{"compound": "Sc18Mo2O30(SO6)", "space_group": "#147", "method": "r²SCANh", "theoretical E_gap [eV]": 3.31}
{"compound": "MgVO3", "space_group": "#2", "method": "DFT (r2SCAN)", "ρ_calc [g/cm3]": 4.10, "formation energy with respect to competing phases [meV/atom]": 24, "energy of cohesion [eV atom⁻¹]": 5.77}
{"compound": "Er2B4C", "space_group": "#71", "method": "DFT (r2SCAN)", "remark": "4f levels left out", "theoretical E_gap [eV]": 0.00}
{"compound": "AgCd2AlS4", "space_group": "#121", "method": "DFT (r2SCAN)", "ρ_calc [g/cm3]": 4.36, "formation energy with respect to competing phases [meV/atom]": 0, "energy of cohesion [eV atom⁻¹]": 3.41}
{"compound": "HoCoSi", "space_group": "Pnma", "system": "(201) surface, no spin", "method": "DFT (r2SCAN)", "surface energy γ [J m-2]": 1.59}
{"compound": "sulvanite-type Cu3TaTe4", "method": "r²SCAN with spin-orbit coupling", "single-axis share of the spin texture at the conduction band minimum in r²SCAN [%]": 50, "overall weight of one spin axis in the CB-edge spin texture with the r2SCAN meta-GGA [%]": 33, "valley splitting energy at the top of the valence band with the r2SCAN meta-GGA [meV]": 0.000}
{"compound": "Ag2HgF5", "space_group": "#15", "method": "DFT (r2SCAN)", "remark": "the magnetic order is undecided", "net magnetic moment μ [μ_B/atom]": 0.00}
{"compound": "YCu2", "space_group": "Imma", "method": "DFT (r2SCAN)", "signed spin polarisation of the current (majority +, minority −) [%]": 0.00, "minimum plasma frequency over all directions [eV]": 3.47, "intraband plasma frequency maximised over crystal directions [eV]": 5.23, "ρλ figure of merit [10⁻¹⁶ Ω m²]": 14.1, "best-axis resistivity scaling figure of merit ρ0 × λ [10⁻¹⁶ Ω m²]": 10.4, "worst-axis ρλ product [10⁻¹⁶ Ω m²]": 19.6}
{"compound": "Pd3P", "space_group": "Pnma", "method": "DFT (r2SCAN)", "bulk modulus [GPa]": 161}
{"compound": "alpha-AgVO3", "space_group": "#15", "method": "DFT (r2SCAN)", "average volume per atom [A^3/atom]": 14.4, "experiment": "volume = 14.08 Å³/atom (diffraction)"}
{"compound": "YbIn2 (10-10) surface", "space_group": "#194", "method": "r²SCAN+rVV10", "work function φ [eV]": 4.50}
{"compound": "CaYRh2", "space_group": "#123", "method": "r²SCAN+rVV10", "ρ_calc [g/cm3]": 7.10, "formation energy with respect to competing phases [meV/atom]": 19, "energy of cohesion [eV atom⁻¹]": 5.16, "density of states at the Fermi level [per eV per atom]": 0.35}
{"compound": "TiV6Mo3", "space_group": "#11", "method": "DFT (r2SCAN)", "bulk modulus [GPa]": 178}
{"compound": "B31AsN32", "space_group": "#44", "method": "HSE06+D3", "theoretical band gap including spin-orbit coupling [eV]": 1.46, "ρ_calc [g/cm3]": 2.48, "formation energy with respect to competing phases [meV/atom]": 144}
{"compound": "Cu16Ga15BTe16S16", "space_group": "P1", "method": "r²SCANh", "formation energy from the elements [eV atom⁻¹]": -0.51}
{"compound": "Zr5CuPb3 (0001) surface", "space_group": "#193", "method": "r²SCAN+rVV10", "surface energy γ [J m-2]": 1.67}